Computed values

LiBa2RuO6 (Fm-3m)
functional: SevenNet-0 (machine-learned potential)
cell volume per atom: 13.6 Å³ per atom

LiAuHg4In2S8 (Pm)
functional: HSE
cell volume per atom: 25.0 Å³ per atom

FrNbF<sub>6</sub> (R-3)
functional: GGA-PBEsol
cell volume per atom: 19.8 Å³ per atom

AcTlSe2 (R-3m)
functional: GGA-PBEsol
cell volume per atom: 32.9 Å³ per atom

ordered Cs<sub>1.5</sub>Rb<sub>0.5</sub>GeCl<sub>3</sub>Br (Amm2)
functional: HSE
cell volume per atom: 35.5 Å³ per atom

Ti<sub>3</sub>TaIn<sub>2</sub> (P-3m1)
functional: r²SCAN
cell volume per atom: 18.3 Å³ per atom

SrYSe<sub>2</sub>F (P4/nmm)
functional: GGA-PBEsol
cell volume per atom: 23.5 Å³ per atom

CuAgCr2Sn2Se8 (Imm2)
functional: r²SCAN
cell volume per atom: 23.0 Å³ per atom

ordered PtSe<sub>0.125</sub>S<sub>0.875</sub> (P1)
functional: PET-OMat-S (machine-learned potential)
cell volume per atom: 17.9 Å³ per atom

δ′-NbN (P6<sub>3</sub>/mmc)
functional: r²SCAN
cell volume per atom: 10.8 Å³ per atom
measured: volume 10.55 Å³/atom (diffraction)

cubic CsPbBr<sub>3</sub> (Pm-3m)
functional: HSE
cell volume per atom: 42.4 Å³ per atom
measured: volume 40.45 Å³/atom (diffraction)

Pd4Fe3Pt5Co4Ni4 (I4mm)
functional: PET-OMat-S (machine-learned potential)
cell volume per atom: 13.2 Å³ per atom